tetragonal GaNi2Pt in I-4m2 / rMS-RPBEl / total magnetic moment per atom: 0.24 μB per atom
monoclinic VHfI6 in C2/m, (0001) in-plane biaxial strain of +1.5% / r2SCAN+D3(BJ)-ATM / total magnetic moment per atom: 0.00 μB per atom
2H-indium arsenide, uniaxial [11-20] strain of +1% / HISS / calculated VBM–CBM gap: 0.82 eV; vs experimental value: InAs (wurtzite, P63mc): band gap 0.44 eV (nanostructure, 300 K, polarized photocurrent spectroscopy)
MgSnF6 in P312 / DFT (r2SCAN) / static k value: 5.1
orthorhombic B4PAs2Sb in Pmm2, (100) in-plane biaxial strain of +0.5% / DFT (r2SCAN) / lowest zone-centre optic mode frequency (negative when imaginary): 125.5 cm⁻¹ / average κ_L at 300 K: 205.9 W/mK / average κ_L at 300 K (isotopically pure): 243.8 W/mK
orthorhombic Nb3WTa2 in Amm2 / PET-MAD-S 1.6 (machine-learned potential) / compression modulus: 132 GPa
orthorhombic CoHf2N in Cmcm, under uniaxial strain of -2.4% in the [010] direction, other dimensions fixed / hybrid DFT (HSE06) / calculated VBM–CBM gap: 0.00 eV
orthorhombic GaInTe3 in Cmc2_1 / PBEsol+D3 (remark: doubtful: it includes the strain energy of another functional's geometry) / E_form: -0.24 eV atom⁻¹
triclinic PbSnCd2PSb3 in P1 / DFT-PBEsol / volume per atom: 32.4 A^3/atom
cubic PdNa2H6 in Fm-3m, uniaxial [001] strain of +2% / DFT (r2SCAN) / ρ: 2.712 g cm⁻³ / average nearest-neighbor distance: 1.833 Å / min. H–1NN distance: 1.623 Å / longest H–neighbour distance in the first coordination sphere: 1.623 Å / mean lateral strain ε_lat: -0.458 %
cubic MgSr2Ba in Fm-3m / vdW-DF3-opt2 / lowest zone-centre optic mode frequency (negative when imaginary): 80.80 cm⁻¹
HfPt2Se4Te2 in P-3m1, on the lattice of TiPt2Se4Te2 / rVV10 / calculated VBM–CBM gap: 0.00 eV
trigonal CdBa2F6 in P-3m1 / DFT (r2SCAN) / electron effective mass: 0.56 m_e
orthorhombic Hg4Br3Cl3I2 in Fmm2 / HLE17 / electron effective mass: 0.36 m_e
PbBrI in R-3m, +2% biaxial strain in the (0001) plane / r2SCAN+D3(BJ) (remark: without LO-TO splitting) / top zone-centre optical mode: 128 cm⁻¹
trigonal Hf2ZrS3Se3 in P3m1, same cell size and shape as ZrPt2S3Se3 / rVV10 (remark: doubtful: the gap is so narrow that the bands may be crossed or inverted) / calculated direct band gap: 0.681 eV
monoclinic ZrK2Cl2I4 in C2/m / r2SCAN+D3(BJ)-ATM / average ε_∞: 3.787 / mean long-wavelength refractive index: 1.946
rhombohedral zinc metasilicate (ZnSiO3) in R-3c / PBEsol+D3(BJ) (remark: doubtful: it includes the strain energy of another functional's geometry) / E_form: -1.94 eV atom⁻¹; vs experimental value: ZnSiO3 (phase not stated): formation enthalpy -1260 kJ/mol (298 K)
cubic GaInMn6C2 in Fm-3m / PBEsol+DMFT / long-time d-shell moment in the paramagnet (maximum over sites): 2.615 Bohr magnetons / maximum instantaneous local moment of a d shell: 3.049 Bohr magnetons
InAl3P2Sb2 in R3m / hybrid DFT (HSE06) / calculated VBM–CBM gap: 1.17 eV
monoclinic BiSbTe3 in P2/m / AK13 / electron effective mass: 0.20 m_e
trigonal ZrTiC in P3m1 / DFT (r2SCAN) / ρ: 5.430 g cm⁻³ / average nearest-neighbor distance: 2.188 Å / lattice parameter a: 3.205 Å / cell length c: 5.196 Å / ⟨d⟩ from the Ti site to its 3 NNs: 2.137 Å
hexagonal nickel monoboride (NiB) in P6_3/mmc / PBEsol+DMFT / long-time d-shell moment in the paramagnet (maximum over sites): 0.058 Bohr magnetons / maximum instantaneous local moment of a d shell: 1.042 Bohr magnetons / QP mass enhancement: 1.238
rhombohedral AlGa2In2N5 in R3m / DFT (LDA) / volume per atom: 12.6 A^3/atom
wurtzite CdSe in P63mc, +2.25% shear strain between [1-100] and [0001] / DFT (r2SCAN) / lowest zone-centre optic mode frequency (negative when imaginary): 33.96 cm⁻¹ / average κ_L at 300 K: 7.378 W/mK / lattice thermal conductivity κ_L along c at 300 K: 7.536 W/mK / average κ_L at 300 K (isotopically pure): 7.548 W/mK; vs experimental value: unstrained CdSe (hexagonal, P63mc): thermal conductivity 6.9 W/(m K) (single crystal, along c); unstrained CdSe (wurtzite, P63mc): thermal conductivity 0.09 W/(cm K) (300 K)
orthorhombic AuCsS in Cmcm / r2SCAN+D4 (remark: doubtful: it includes the strain energy of another functional's geometry) / E_form: -0.92 eV atom⁻¹
orthorhombic GaLiSeS in I2_12_12_1, (001) in-plane biaxial strain of +1.5% / HSEsol / calculated VBM–CBM gap: 3.64 eV
rhombohedral Ga2AuLa in R-3m / DFT-PBEsol / ρ × λ (directional average): 14.60 10⁻¹⁶ Ω m² / in-plane ρλ product: 12.59 10⁻¹⁶ Ω m² / ρ × λ parallel to the c axis: 21.44 10⁻¹⁶ Ω m² / ν (Hill average): 0.299 / longitudinal sound speed in the polycrystalline material: 3.830 km/s / polycrystalline transverse sound velocity: 2.052 km/s
hexagonal boron triiodide (BI3) in P6_3/m, under 6 GPa pressure / r2SCAN+D3(BJ) / volume per atom: 28.7 A^3/atom; vs experimental value: BI3 (P63/m) at ambient pressure: volume 38.96 Å³/atom (diffraction)
tetragonal ZnHgCd2S4 in P-4m2 / DFT-PBEsol / volume per atom: 23.5 A^3/atom
tetragonal In5GaCa in P4/mmm / DFT-PBEsol / compression modulus: 44 GPa
tetragonal PdTiZr in P4/nmm, (001) in-plane biaxial strain of +0.8% / DFT-PBEsol / lowest zone-centre optic mode frequency (negative when imaginary): 88.30 cm⁻¹